Computed values

DFT (PBEsol) run on antiperovskite Co4N, ferromagnetic configuration finished: density of states within about 0.4 eV of the Fermi energy = 1.172 states/eV per atom, spin polarisation near the Fermi level = -73.95 %, largest on-site spin moment = 1.829 Bohr magnetons [experiment: Co4N (Pm-3m): ordered moment = 1.48 μB (film, for Co, 300 K, XMCD)]
MACE-MPA-0 (machine-learned potential) run on ZrAl (P4/mmm, #123), +0.8% strain applied along the [001] axis finished: E_strain = 0.501 meV/atom, stress along the uniaxial loading direction (positive for tension) = 1.057 GPa
DFT (r2SCAN) run on Pt2NiGe2 (Amm2, #38) finished: density of states within about 0.2 eV of the Fermi energy = 0.414 states/eV per atom
DFT (PBEsol) run on PdZnP4 (Pc) finished: V/N = 16.8 Å^3/atom
r2SCAN+rVV10 run on FeCoSn2 (P6/mmm) (remark: doubtful: it includes the strain energy of another functional's geometry) finished: formation enthalpy = 0.04 eV/atom
DFT (r2SCAN) run on ScGaP2 (P3m1), at 6 GPa finished: calculated minimum vertical band gap = 1.718 eV
DFT (PBE) run on Al6P2As3Sb (Cm, #8), +0.8% strain applied along the [001] axis finished: lowest optical phonon frequency at Γ (imaginary shown as negative) = 74.81 1/cm
DFT (PBEsol) run on As2Se3, sheet finished: calculated minimum vertical band gap = 1.452 eV
HSE06@PBE run on SrBr2 (P4_2/mnm, #136) finished: calculated E_gap = 5.56 eV
DFT (PBE) run on Ta2Cr2CN3 (C2/m, #12) finished: V/N = 9.5 Å^3/atom
AM05 run on LaSiGeTaO8 (I-4m2), +1.5% biaxial strain in the (100) plane (remark: doubtful) finished: average electron effective mass = 2.10 m0
AM05 run on MnCoAs (P4/nmm, #129), biaxially strained by +2% in the (001) plane finished: net magnetic moment μ = 1.05 μB per atom
LAK run on TiMoN2 (P-6m2, #187), +2.4% strain applied along the [1-100] axis finished: density of states within about 0.2 eV of the Fermi energy = 0.580 states/eV per atom, mean magnitude of the group velocity on the Fermi surface = 2.575 10⁵ m/s
DFT (r2SCAN) run on Nb2CS (P6_3/mmc, #194), with the lattice vectors of Zr2CS finished: mean nearest-neighbor separation = 2.390 Å, avg. NN distance at the Nb site (3 neighbors) = 2.257 Å
DFT (PBE) run on Li2TaNbSe6 (P4/m, #83) finished: density of states within about 0.2 eV of the Fermi energy = 0.254 states/eV per atom
WC run on Ta2SiGe (Pmm2, #25), +1.5% strain applied along the [010] axis finished: density of states within about 0.2 eV of the Fermi energy = 0.353 states/eV per atom, mean magnitude of the group velocity on the Fermi surface = 7.150 10⁵ m/s